At the r²SCAN level, Y3Mg3PtCuAg in P-6 shows a resistivity times mean free path along worst axis of 19.4 ×10⁻¹⁶ Ω m².
At the HSE level, LiAsSe2 in Cc shows a calculated least direct gap of 1.36 eV and a calculated band gap with spin-orbit coupling of 1.24 eV. Experiment gives it a band gap of 1.11 eV (powder) and a band gap of 1.06 eV (powder).
At the r²SCAN level, Sn-119 Mossbauer data on Ti3SnO7 in P2_1/m shows an isomer shift against CaSnO3 or SnO2 (Sn) of 3.84 mm/s, a quadrupole splitting (Sn) of 1.83 mm/s, a field gradient Vzz (Sn) of -21.7 ×10²¹ V/m² and a field gradient's asymmetry (Sn) of 0.31.
At the r²SCAN level, LaYRu2Si4 in Pm shows a states at the Fermi level per eV per atom of its element (La 5d) of 0.54, a states at the Fermi level per eV per atom of its element (La 4f) of 0.084, a states at the Fermi level per eV per atom of its element (Y 4d) of 0.55, a states at the Fermi level per eV per atom of its element (Ru 4d) of 0.45 and a states at the Fermi level per eV per atom of its element (Si 3p) of 0.22.